Calculated properties

At the GGA-PBEsol level, ZnMg2O3 [I4/mmm] (+2.25% biaxial strain in the (001) plane) shows a longitudinal wave velocity of the polycrystalline aggregate of 7.715 km s⁻¹, a speed of sound (shear waves, polycrystal) of 4.545 km s⁻¹ and a Debye temperature from elastic wave velocities of 701.8 K.

At the GGA-PBEsol level, Co4ScZrSi4 [Cmmm] shows a longitudinal wave velocity of the polycrystalline aggregate of 7.338 km s⁻¹, a speed of sound (shear waves, polycrystal) of 4.184 km s⁻¹ and a Debye temperature from elastic wave velocities of 585.9 K.

According to PET-OMAD-S (machine-learned potential), rock-salt AgCl [Fm-3m] has a longitudinal wave velocity of the polycrystalline aggregate of 3.297 km s⁻¹, a speed of sound (shear waves, polycrystal) of 1.163 km s⁻¹ and a Debye temperature from elastic wave velocities of 144.6 K. Experiment gives it a longitudinal speed of sound of 3.114 km/s (rock salt, 295 K, Hill average of single-crystal elastic constants, ultrasonic pulse), a transverse speed of sound of 1.194 km/s (rock salt, 293 K, Hill average of single-crystal constants, ultrasonic pulse) and a Debye temperature of 180 K.

According to PET-OMAD-S (machine-learned potential), rock-salt ZrN [Fm-3m] (at 10 GPa) has a longitudinal wave velocity of the polycrystalline aggregate of 7.894 km s⁻¹, a speed of sound (shear waves, polycrystal) of 4.380 km s⁻¹ and a Debye temperature from elastic wave velocities of 646.5 K. In experiments on ZrN (Fm-3m) at ambient pressure, the Debye temperature is 515 K (calorimetric).

At the PET-OMAD-S (machine-learned potential) level, In4As3N [P-43m] shows a longitudinal wave velocity of the polycrystalline aggregate of 4.240 km s⁻¹, a speed of sound (shear waves, polycrystal) of 2.229 km s⁻¹ and a Debye temperature from elastic wave velocities of 255.3 K.

According to GGA-PBEsol, cubic ZnS (+1.6% biaxial strain in the (001) plane) has a longitudinal wave velocity of the polycrystalline aggregate of 5.398 km s⁻¹, a speed of sound (shear waves, polycrystal) of 2.871 km s⁻¹ and a Debye temperature from elastic wave velocities of 355.6 K. In experiments on unstrained ZnS (F-43m), the longitudinal speed of sound is 5.4 km/s (from the elastic moduli and density). In experiments on unstrained ZnS (sphalerite, F-43m), the transverse speed of sound is 2.56 km/s. In experiments on unstrained ZnS (zincblende, F-43m), the Debye temperature is 315 K.

At the PET-OMAD-S (machine-learned potential) level, Au [Fm-3m] (at 3 GPa) shows a longitudinal wave velocity of the polycrystalline aggregate of 3.227 km s⁻¹, a speed of sound (shear waves, polycrystal) of 1.037 km s⁻¹ and a Debye temperature from elastic wave velocities of 137.7 K. Experimentally, Au (Fm-3m) at ambient pressure has a longitudinal speed of sound of 3240 m/s (293 K, hard drawn), a transverse speed of sound of 1.2 km/s (approximate) and a Debye temperature of 164 K (calorimetric, from T-cubed law below 20 K).

At the SevenNet-l3i5 (machine-learned potential) level, Li2NaSb [Fm-3m] shows a longitudinal wave velocity of the polycrystalline aggregate of 3.573 km s⁻¹, a speed of sound (shear waves, polycrystal) of 1.741 km s⁻¹ and a Debye temperature from elastic wave velocities of 214.4 K.

At the PET-OMAD-S (machine-learned potential) level, RbF [Fm-3m] (on the lattice of CsF) shows a longitudinal wave velocity of the polycrystalline aggregate of 2.783 km s⁻¹, a speed of sound (shear waves, polycrystal) of 1.651 km s⁻¹ and a Debye temperature from elastic wave velocities of 183.2 K. In the lab, unstrained RbF (rock salt, Fm-3m) shows a longitudinal speed of sound of 3.42 km/s (polycrystal) and a transverse speed of sound of 1.82 km/s (polycrystal). In the lab, unstrained RbF (rocksalt, Fm-3m) shows a Debye temperature of 222 K (from elastic constants, zero-temperature value from experimental elastic constants).

According to PET-OMAD-S (machine-learned potential), rock-salt CsF [Fm-3m] (at 2 GPa) has a longitudinal wave velocity of the polycrystalline aggregate of 3.163 km s⁻¹, a speed of sound (shear waves, polycrystal) of 1.545 km s⁻¹ and a Debye temperature from elastic wave velocities of 177.7 K. Measurements on CsF (Fm-3m) at ambient pressure find a Debye temperature of 245 K (from measurements near half the Debye temperature).

At the GGA-PBEsol level, PdLi2O2 [Immm] (-1.5% uniaxial strain along [010]) shows a longitudinal wave velocity of the polycrystalline aggregate of 5.787 km s⁻¹, a speed of sound (shear waves, polycrystal) of 3.074 km s⁻¹ and a Debye temperature from elastic wave velocities of 471.8 K.

At the PET-OMAD-S (machine-learned potential) level, W [Im-3m] shows a longitudinal wave velocity of the polycrystalline aggregate of 4.829 km s⁻¹, a speed of sound (shear waves, polycrystal) of 2.473 km s⁻¹ and a Debye temperature from elastic wave velocities of 329.4 K. In the lab, W (Im-3m) shows a longitudinal speed of sound of 5221 m/s (293 K), a transverse speed of sound of 2870 m/s (bcc) and a Debye temperature of 310 K (bcc, 298 K).